PBEsol run on orthorhombic ordered Si0.5Ge0.5 in Pmna, no. 53, (001) plane strained biaxially by -2% (remark: without LO-TO splitting) finished: highest-frequency Γ mode without LO–TO splitting = 504 cm-1; vs experimental value: Si0.5Ge0.5 (diamond-type random alloy, Fd-3m): highest zone-centre phonon = 490 cm⁻¹ (film, 300 K, Raman scattering)
LDA run on cuprite (Cu2O) (remark: without LO-TO splitting) finished: highest-frequency Γ mode without LO–TO splitting = 680 cm-1; vs experimental value: highest zone-centre phonon = 79 meV (Γ4- (Γ15-) mode)